Formula; Symmetry; Case; Method; Remark; top zone-centre optical mode [cm^-1]; observed
alpha-GeTe; R3m; -; rSCAN; without LO-TO splitting; 161; highest zone-centre phonon 140 cm⁻¹ (rhombohedral, A1 mode, Raman)
WPBi; Pmn21; -; PET-OMAD-S (machine-learned potential); without LO-TO splitting; 411; -
Ca3Ga2O5Cl2; I4/mmm; -; SevenNet-0+D3(BJ) (machine-learned potential); without LO-TO splitting; 790; -
CsCl-type ScMg; -; -; PET-MAD-S 1.6 (machine-learned potential); without LO-TO splitting; 274; -
TlAlPAs; P3m1; on the lattice of InAlPAs; DFT-PBEsol; without LO-TO splitting; 391; -
CaCl2; R-3m; on the lattice of CdCl2; r2SCAN+D3(BJ)-ATM; without LO-TO splitting; 295; -
TiZr₂HfO₈; I4̄2m; biaxially strained by -3% in the (110) plane; MACE-MPA-0 (machine-learned potential); without LO-TO splitting; 729; -
V₂Ti₃CN₄; R3̄m; -; MACE-MPA-0 (machine-learned potential); without LO-TO splitting; 576; -
CdI2-type HfSe₂; -; biaxially strained by +3% in the (0001) plane; rev-vdW-DF2; without LO-TO splitting; 198; -
GeSi₄C₇; P6̄; -; PET-MAD-S 1.6+D3(BJ) (machine-learned potential); "doubtful: it relaxed to a cell whose proportions differ from the given one's by over 8%; without LO-TO splitting"; 1182; -
cubic AlN; F4̄3m; biaxially strained by +1% in the (111) plane; PW91; without LO-TO splitting; 631; AlN (F-43m): highest zone-centre phonon 646 cm⁻¹ (film, infrared spectroscopic ellipsometry)
Ti₂SrBaO₆; P4/mmm; -; DFT-PBE; without LO-TO splitting; 683; -
Sb2S3; -; sheet, -1% biaxial strain in its plane; PET-OMat-S (machine-learned potential); without LO-TO splitting; 288; -
InSc₂YN₄; I4/mmm; -; PET-MAD-S 1.6+D3(BJ) (machine-learned potential); without LO-TO splitting; 539; -
TaNbN; P3m1; -; PET-OMAD-S (machine-learned potential); without LO-TO splitting; 570; -
cubic CdF₂; -; -; PBEsol+D3(BJ); without LO-TO splitting; 315; highest zone-centre phonon 315 cm⁻¹ (300 K, Raman scattering)
GaAgSeTe; P3m1; -; PET-MAD-S 1.6 (machine-learned potential); without LO-TO splitting; 277; -
WSiO₄; I4̄m2; -; MACE-MPA-0 (machine-learned potential); without LO-TO splitting; 737; -
ordered Cs₀.₅Rb₀.₅I; P4/mmm; -; SevenNet-l3i5+D3(BJ) (machine-learned potential); without LO-TO splitting; 69; -
GaB₃SbN₃; R3m; -; PET-OMat-S (machine-learned potential); without LO-TO splitting; 1250; -
ordered Cd₀.₅Zn₀.₅S; P4̄m2; at 3 GPa; DFT-PBEsol; without LO-TO splitting; 323; -
Mg5SeTe4; I-4; -; PET-OMat-S+D3(BJ) (machine-learned potential); without LO-TO splitting; 287; -
HfTa2N3; P-3m1; -; PET-MAD-S 1.6 (machine-learned potential); without LO-TO splitting; 557; -
CdZnHg2Te4; P-42m; -; CHGNet 0.3.0 (machine-learned potential); without LO-TO splitting; 127; -
K₂SiF₆; Fm3̄m; biaxially strained by -1% in the (111) plane; DFT (LDA); without LO-TO splitting; 750; unstrained K2SiF6 (cubic, Fm-3m): highest zone-centre phonon 722 cm⁻¹ (powder, infrared and INS)
WSiC₂; P3m1; -; PET-OMat-S (machine-learned potential); without LO-TO splitting; 782; -
In₂AlN₃; P3̄m1; lattice parameters set to AlSc₂N₃ values; DFT-PBE; without LO-TO splitting; 660; -
perovskite-type RbNbO3; Amm2; -; DFT-PBEsol; without LO-TO splitting; 593; -
GeScInSe₄; I4̄m2; -; PET-OMat-S (machine-learned potential); without LO-TO splitting; 247; -
ZrHfAs₂I₂; -; isolated sheet; DFT (LDA); without LO-TO splitting; 231; -
rock-salt ScN; Fm3̄m; +1.2% strain applied along the [110] axis; PET-MAD-S 1.6 (machine-learned potential); without LO-TO splitting; 372; ScN (Fm-3m): highest zone-centre phonon 340.7 cm⁻¹ (film, spectroscopic ellipsometry)
ordered Ge₀.₂₅Si₀.₇₅; P3m1; -; Tersoff (force field); without LO-TO splitting; 518; Ge0.25Si0.75 (diamond-type random alloy, Fd-3m): highest zone-centre phonon 502 cm⁻¹ (film, 300 K, Raman scattering)